DFT results

VMnCoSi (F-43m) / BEEF-vdW / density of states within about 0.4 eV of the Fermi level 0.779 states/eV per atom / spin polarisation near the Fermi level 57.69 % / largest spin moment on one atom 0.696 μB
Pb6S2Te3Se (Cm) / MACE-MPA-0 (machine-learned potential) / energy of formation -0.5 eV per atom
Na3BS3 (C2/c), neutral F interstitial, 28-atom cell, from the pure elements / r2SCAN+rVV10 / defect formation energy -1.8 eV
Sr2MgRh4Ge3 (C222) / SG4 / density of states within about 0.4 eV of the Fermi level 0.437 states/eV per atom
Ca2MgPt7P3 (I-4m2), neutral platinum antisite on the phosphorus site (4-fold site), calculated in a cell of 26 atoms / PBEsol / density of states within about 0.4 eV of the Fermi level 0.362 states/eV per atom
BaRhB (P4/nmm), (101) face, 10.8 Å thick / HSE06 (remark: doubtful: it includes the strain energy of another functional's geometry) / surface energy 0.9 J/m²
ordered Si0.5Ge0.1875Sn0.3125 (P1), lead dopant on a tin site (next to 1 Ge and 3 Si), substitution level 1/10 / HSE06 / substitution energy 0.6 eV
Ag2CdSnS2Se2 (C2), bromine dopant on a selenium site, substitution level 1/8 / r2SCAN / lattice constant a 13.53 Å / lattice constant b 5.865 Å / lattice constant c 5.899 Å / mean distance from the doped site to its 4 nearest neighbours 2.909 Å / change in volume per atom 1.216 %
In3GaP2As2 (Fmm2), neutral arsenic antisite on the phosphorus site, 32-atom simulation cell, with respect to the elemental phases / BEEF-vdW (remark: doubtful: it includes the strain energy of another functional's geometry) / defect formation energy 0.1 eV
SrCu4Ga4 (I4/m) / PBEsol / calculated band gap 0.0 eV
CsCl-type RhIn (Pm-3m), gallium dopant on an indium site, substitution level 1/16 / PBEsol / density of states within about 0.4 eV of the Fermi level 0.506 states/eV per atom
Zr6AlN (R-3) / PET-OMAD-S (machine-learned potential) / shear modulus (Hill average) 41.70 GPa / Young's modulus (Hill average) 110.7 GPa / elastic constant C11 167.4 GPa / elastic constant C12 77.70 GPa / elastic constant C13 70.04 GPa / elastic constant C33 189.7 GPa
MgAg2TiSe4 (I-4), (100) face, 8.9 Å thick / HISS / electron affinity 4.5 eV
AuCu (Pm-3m) / rev-vdW-DF2 (remark: doubtful: it includes the strain energy of another functional's geometry) / energy of formation 0.0 eV per atom [experiment: AuCu (P4/mmm): formation enthalpy = -18 kJ/mol, or -0.093 eV/atom (320 K)]
Ta4C2N (R-3m), (11-20) face, 6.2 Å thick / PBEsol / surface energy 3.4 J/m²
ScPdGe (P31m), Pb substituting for Ge (next to 6 Pd and 3 Sc), 1 in 9 / PBEsol+DMFT / largest lasting moment of a d shell in the paramagnet 0.025 μB / largest instantaneous moment of a d shell 0.765 μB
Heusler ScPd2Sn (Fm-3m) / HSE06 / density of states within about 0.4 eV of the Fermi level 0.356 states/eV per atom
Fe2Co2Ni (I4mm) / HSE06 / net moment 2.1 μB per atom
Hf2Ti3VN6 (Pm), neutral vanadium antisite on the titanium site (site 1 of 3), 24-atom simulation cell, with respect to the elemental phases / r2SCAN (remark: doubtful) / defect formation energy 1.3 eV
Mg4SnS3Te2 (Cm) / r2SCAN / volume 22 Å³ per atom
La2Sb (Pnma), (100) surface, 10.3 Å film / HSE06 (remark: doubtful: it includes the strain energy of another functional's geometry) / surface energy 0.9 J/m²
Ga2TeS, neutral S-on-Te antisite in a sheet, 32-atom cell / HSE06 (remark: doubtful) / electron affinity 4.0 eV
SrN6 (Fddd), (010) face, 11.5 Å thick / TPSS / calculated band gap 3.8 eV
Sr2CuPd (Cm) / PBEsol / density 4.632 g/cm³ / mean distance to the nearest neighbour 2.827 Å / mean distance from Cu to its 3 nearest neighbours 2.507 Å / mean distance from Pd to its 3 nearest neighbours 2.507 Å
Sc2Pd5Au5 (C2/m), neutral Au vacancy (next to 2 Au, 8 Pd and 2 Sc), 36-atom cell / r2SCAN / density of states within about 0.4 eV of the Fermi level 0.314 states/eV per atom
BaPdAg2Ga4 (R-3m), (10-10) face, 5.1 Å thick / r2SCAN+D3(BJ)-ATM / calculated band gap 0.0 eV
Ir6Zn5Ge (Cmmm), neutral Ge-on-Zn antisite (site 3 of 3), 36-atom cell, from the pure elements / r2SCAN+SOC (remark: doubtful: it includes the strain energy of another functional's geometry) / defect formation energy -0.4 eV
ordered ZrSe1.5Te0.5 (C2/m), ultrathin sheet, 2-layer-thick film / rVV10 / cleavage energy 0.4 J/m²
HfTa2N (P4/nmm) / r2SCAN / lattice constant a 3.291 Å / lattice constant c 11.16 Å / density 15.24 g/cm³ / mean distance to the nearest neighbour 2.310 Å / shortest distance between two atoms 2.130 Å
ZrV2Ru3 (P4/mmm), (110) surface, 8.4 Å film / LDA / work function 4.2 eV
Ba3Fe2AlO9 (P-3m1), calcium dopant on a barium site (site 2 of 2), substitution level 1/9 / HSE06 (remark: doubtful: it includes the strain energy of another functional's geometry) / substitution energy -0.6 eV
Ag2Zn8Ga (C2/m), (100) surface, 13.4 Å film / HSE06 / work function 4.1 eV